DFT results

* B2 LiTl: GGA-PBEsol formation energy -0.26 eV per atom; vs expt.: formation enthalpy = -53.55 kJ/mol (293 K, quoted from Kubaschewski)
* Zn2InAl2 (I4/mmm): HISS average volume per atom 18.6 Å³ per atom
* Cu2InScO4 (P2/m): HSE calculated smallest direct gap 2.865 eV
* BaAlCuAs2 (I-4m2): GGA-PBEsol elastic stiffness coefficient c33 101.8 GPa, elastic stiffness coefficient c44 23.37 GPa, Voigt-Reuss-Hill Poisson ratio ν_VRH 0.292, longitudinal sound speed in the polycrystalline material 4.202 km s⁻¹, v_t (polycrystal) 2.277 km s⁻¹, θ_D^el 272.8 K
* TaMoS3Te (P3m1): rVV10 (remark: doubtful: two programs disagree under rVV10) net magnetic moment μ 0.11 μB per atom
* NbRhCo4 (F-43m): r²SCAN density of electronic states g(E) within roughly 0.4 eV on either side of the Fermi level 0.996 states/eV per atom, spin polarization ratio near the Fermi energy -59.54 %, highest Γ-point phonon frequency of the simulation cell 347.5 cm^-1, largest local spin magnetic moment μ_spin 1.908 Bohr magnetons
* MoNiAl2 (P4/mmm): HSE (remark: doubtful: differences from other cells or methods may come from unequal k-meshes, smearings or other settings) elastic stiffness coefficient c44 108.3 GPa
* NaInO2 (R-3m): PET-OMAD-S (machine-learned potential) (remark: without LO-TO splitting) maximum zone-center phonon frequency (no LO-TO splitting) 465 cm^-1
* BeCdSe2 (I-42d): LDA electron effective mass m* 0.16 m_0
* Sc2Si3Ge (R-3m): GGA-PBEsol (remark: doubtful: the cell is unstable against strain in DFT) elastic stiffness coefficient c11 153.5 GPa, elastic stiffness coefficient c12 113.7 GPa, elastic stiffness coefficient c13 60.87 GPa, elastic stiffness coefficient c33 90.89 GPa, elastic stiffness coefficient c44 -19.57 GPa
* BaSr2HfSn2O9 (P3m1): GW (G₀W₀@r²SCAN) calculated smallest direct gap 5.307 eV
* trigonal BaSi2 (P-3m1), -0.75% biaxial strain in the (10-10) plane: r²SCAN+rVV10+SOC density of electronic states g(E) within roughly 0.2 eV on either side of the Fermi level 0.312 states/eV per atom, mean Fermi speed 5.797 10⁵ m/s, strain energy per atom 0.941 meV per atom, mean in-plane normal stress in the tension-positive convention -0.751 GPa
* HfAuCuAl (F-43m), on the lattice of HfIrCuAl: r²SCAN average nearest-neighbor distance 2.707 angstrom, Au-site bond length averaged over the 8 nearest neighbours 2.707 angstrom
* CaH4O2Br2 (C2/m): r²SCAN softest optical mode frequency at q = 0 (negative if unstable) 29.50 cm^-1, average ε_∞ 2.358, n_∞ (orientational average) 1.536
* Ti2MoRu (Fm-3m): AM05 average volume per atom 14.7 Å³ per atom
* Ag2AuTlTiS4 (P-42m): TPSS average volume per atom 26.1 Å³ per atom
* RbO2Cl (Cmcm), +3.6% shear strain between [001] and [100]: PBE0 calculated smallest direct gap 5.529 eV
* ScZnGa5 (P4/mmm): BEEF-vdW average volume per atom 18.8 Å³ per atom
* Ca2RuZn3 (R-3m): GGA-PBEsol average volume per atom 18.1 Å³ per atom
* CaAl2Se4 (I422): r²SCAN (remark: without LO-TO splitting) maximum zone-center phonon frequency (no LO-TO splitting) 428 cm^-1
* Ga8Sb5As3 (I-4m2): B1WC (remark: doubtful: it includes the strain energy of another functional's geometry) energy of mixing ΔE_mix (reference states: GaAs and GaSb, both in space group F-43m) 33.93 meV per atom
* La2CdO2 (I4/mmm), on the lattice of La2ZnO2: HSE (remark: without LO-TO splitting) maximum zone-center phonon frequency (no LO-TO splitting) 405 cm^-1
* Na4Br3Cl (Pm-3m): SOGGA energy of mixing ΔE_mix (reference states: NaBr and NaCl, both in space group Fm-3m) 8.417 meV per atom
* Zn2Cd2SSe2Te (P1): r²SCAN bulk modulus B_0 56 GPa